NaH2AlCO5 (space group Imma); DFT (LDA); lattice parameter a: 5.531 Å; b: 6.617 Å; c lattice constant: 10.12 Å; crystallographic density Dx: 2.582 g/cm3; ⟨dNN⟩: 1.335 Å [lab value: a = 5.585, b = 6.759, c = 10.425 Å (diffraction, on the paper's own axes), density 2.436 g/cm³ (dawsonite, single crystal, measured density)]
Y₃Si₆N₁₁ (space group P4bm), ε_biax = +3% in the (001) plane; DFT-r2SCAN; lattice parameter a: 10.20 Å; c lattice constant: 4.797 Å; crystallographic density Dx: 3.925 g/cm3; ⟨dNN⟩: 1.828 Å; minimum first-shell distance around Si: 1.702 Å; distance from Si to its farthest first-shell neighbor: 1.772 Å
SnSi₉ (space group I4̄); DFT-PBE; lattice parameter a: 8.812 Å; c lattice constant: 5.582 Å; crystallographic density Dx: 2.846 g/cm3; ⟨dNN⟩: 2.391 Å
WN (space group I4/mmm), +1.2% biaxial strain in the (001) plane; DFT-PBE; lattice parameter a: 2.868 Å; c lattice constant: 12.05 Å; crystallographic density Dx: 13.26 g/cm3; ⟨dNN⟩: 2.106 Å; minimum first-shell distance around W: 2.106 Å; distance from W to its farthest first-shell neighbor: 2.106 Å [lab value: unstrained WN (hexagonal, P-6m2): density 15940 kg/m³]
HfTi₃Si₂Ge₂ (space group Pm); DFT-r2SCAN; lattice parameter a: 5.106 Å; b: 3.715 Å; c lattice constant: 6.716 Å; crystallographic density Dx: 6.823 g/cm3; ⟨dNN⟩: 2.547 Å; conventional-cell β: 90.55 °
LaInSb (space group I4₁md); DFT-PBE; lattice parameter a: 4.347 Å; c lattice constant: 20.06 Å; crystallographic density Dx: 6.579 g/cm3; ⟨dNN⟩: 3.064 Å; minimum first-shell distance around In: 2.933 Å; distance from In to its farthest first-shell neighbor: 3.046 Å
TiSn₂S₃Se₃, nanosheet; DFT-r2SCAN; lattice parameter a: 6.422 Å; ⟨dNN⟩: 2.532 Å; z_max − z_min of the atomic positions: 2.945 Å; minimum first-shell distance around S: 2.397 Å; distance from S to its farthest first-shell neighbor: 2.623 Å
Pb2NbZrO6 (space group Fm-3m); DFT-r2SCAN; lattice parameter a: 8.220 Å; crystallographic density Dx: 8.307 g/cm3; ⟨dNN⟩: 2.199 Å
LiNbNCl (space group P-6m2), at 12 GPa; DFT-PBEsol; lattice parameter a: 2.964 Å; c lattice constant: 12.16 Å; crystallographic density Dx: 5.362 g/cm3; ⟨dNN⟩: 2.236 Å; minimum first-shell distance around Nb: 2.132 Å; distance from Nb to its farthest first-shell neighbor: 2.524 Å
CoB (space group Pnma), -1.5% biaxial strain in the (001) plane; DFT-PBEsol; lattice parameter a: 5.002 Å; b: 3.004 Å; c lattice constant: 3.935 Å; crystallographic density Dx: 7.836 g/cm3; ⟨dNN⟩: 1.943 Å; minimum first-shell distance around Co: 2.054 Å [lab value: CoB (Pnma): a = 5.243, b = 3.037, c = 3.948 Å (diffraction, on the paper's own axes); unstrained CoB (Pnma): density 7.25 g/cm³ (291 K)]
Zn₅S₄Se (space group R3m); DFT-PBEsol; lattice parameter a: 3.825 Å; c lattice constant: 46.98 Å; crystallographic density Dx: 4.469 g/cm3; ⟨dNN⟩: 2.330 Å; minimum first-shell distance around S: 2.315 Å; distance from S to its farthest first-shell neighbor: 2.335 Å
Li₂MnCu₂O₄ (space group Cmcm); PBE+U; lattice parameter a: 8.616 Å; b: 6.993 Å; c lattice constant: 6.444 Å
Ga₂AlB₃N₆ (space group R3), 3 GPa; rev-vdW-DF2; lattice parameter a: 4.902 Å; c lattice constant: 18.25 Å; crystallographic density Dx: 3.711 g/cm3; ⟨dNN⟩: 1.559 Å; minimum first-shell distance around Ga: 1.780 Å; distance from Ga to its farthest first-shell neighbor: 1.781 Å
NiSi (space group Pmmn), +2.4% axial strain in the [010] direction; DFT-PBE; lattice parameter a: 2.968 Å; b: 3.351 Å; c lattice constant: 4.713 Å; crystallographic density Dx: 6.148 g/cm3; ⟨dNN⟩: 2.355 Å; minimum first-shell distance around Si: 2.355 Å [lab value: NiSi (Pmmn): a = 3.027 Å (powder XRD, on the paper's own axes); unstrained NiSi (B31 (MnP type), Pnma): density 5.86 g/cm³]
TaW₃S₈ (space group Cm); PBE+D3(BJ); lattice parameter a: 12.01 Å; b: 3.199 Å; c lattice constant: 11.09 Å; crystallographic density Dx: 7.798 g/cm3; ⟨dNN⟩: 2.410 Å; conventional-cell β: 98.89 °
BAlNSb (space group Pmm2), at 3 GPa; DFT-PBEsol; lattice parameter a: 2.759 Å; b: 3.746 Å; c lattice constant: 5.400 Å; crystallographic density Dx: 5.165 g/cm3; ⟨dNN⟩: 1.875 Å; minimum first-shell distance around N: 1.566 Å
Y₂Sn₂O₅Se₂ (space group I4/mmm), 4 GPa; DFT-PBEsol; lattice parameter a: 3.866 Å; c lattice constant: 24.09 Å; crystallographic density Dx: 6.025 g/cm3; ⟨dNN⟩: 2.232 Å; Sn-site bond length averaged over the 5 nearest neighbours: 2.014 Å
Li2Pt5Zn5 (space group Cmm2); DFT-PBEsol; lattice parameter a: 5.339 Å; b: 8.498 Å; c lattice constant: 8.688 Å; crystallographic density Dx: 11.09 g/cm3; ⟨dNN⟩: 2.554 Å; minimum first-shell distance around Pt: 2.511 Å
delafossite ScCuO₂ (space group R3̄m), 6 GPa; DFT-PBEsol; lattice parameter a: 3.151 Å; c lattice constant: 16.91 Å; crystallographic density Dx: 4.813 g/cm3; ⟨dNN⟩: 1.872 Å; minimum first-shell distance around Cu: 1.801 Å; distance from Cu to its farthest first-shell neighbor: 1.801 Å [lab value: ScCuO2 (delafossite, R-3m) at ambient pressure: a = 3.22, c = 17.099 Å]
NbTi₃Si₄ (space group Pmmm), ε_biax = +1% in the (001) plane; DFT-PBEsol; lattice parameter a: 3.584 Å; b: 4.355 Å; c lattice constant: 7.492 Å; crystallographic density Dx: 4.953 g/cm3; ⟨dNN⟩: 2.583 Å; minimum first-shell distance around Nb: 2.620 Å
RbMn₃As₅O₁₉ (space group Cm); PBE+U; lattice parameter a: 9.230 Å; b: 14.52 Å; c lattice constant: 6.368 Å; conventional-cell β: 100.6 °
beta-Si₃N₄, ε_biax = +1% in the (112̄0) plane; DFT-PBEsol; lattice parameter a: 7.670 Å; c lattice constant: 2.940 Å; crystallographic density Dx: 3.137 g/cm3; ⟨dNN⟩: 1.741 Å; minimum first-shell distance around Si: 1.737 Å; distance from Si to its farthest first-shell neighbor: 1.754 Å [lab value: unstrained Si3N4 (P63/m): density 3.2 g/cm³ (ceramic, hot-pressed, >95% Si3N4); unstrained Si3N4 (hexagonal, P63/m): a = 7.608, c = 2.911 Å (298 K, hexagonal form with the shorter c axis)]
Cs₂CuScCl₆ (space group P3̄m1); DFT-PBEsol; lattice parameter a: 7.217 Å; c lattice constant: 5.946 Å; crystallographic density Dx: 3.634 g/cm3; ⟨dNN⟩: 2.707 Å; minimum first-shell distance around Sc: 2.477 Å; distance from Sc to its farthest first-shell neighbor: 2.477 Å
Sr₂ZnS₃ (space group Pnma), ε_biax = -1.2% in the (001) plane; DFT-PBE; lattice parameter a: 8.433 Å; b: 4.045 Å; c lattice constant: 16.67 Å; crystallographic density Dx: 3.934 g/cm3; ⟨dNN⟩: 2.564 Å; minimum first-shell distance around S: 2.337 Å [lab value: Sr2ZnS3 (Pnma): a = 8.458, b = 4.069, c = 16.401 Å (powder, on the paper's own axes)]